First-principles data

Task: estimate the HSE06, on the structure from r2SCAN, of the electrons alone, at long wavelengths result for NaB2CN [Pmma].
Answer: n (HSE06) 2.121 and optical birefringence from the HSE06 hybrid functional 0.629

Q: What does DD-r2SCANH with spin-orbit coupling give for cubic Rb₃TaS₄ [I4̄3m]?
A: The Eg^dir − Eg (DD-r2SCANH) is 0.00 eV.

Q: What does DFT (PBE) give for LuAuGe [P63mc]?
A: The theoretical Eg is 0.00 eV.

Q: What does hybrid DFT (HSE06) give for tetragonal lithium carbonate (Li₂CO₃) [P4₂mc]?
A: The theoretical minimum direct band gap is 6.90 eV and the theoretical density is 1.78 g/cm3.
Experimentally, Li2CO3 (C2/c) has an optical gap of 7.5 eV (roughly, between 7.1 and 7.6 eV by the onset's assumed shape, at 295 K, by reflection electron energy loss spectroscopy). Experimentally, Li2CO3 (monoclinic, C2/c) has a density of 2.11 g/cm³ (298 K).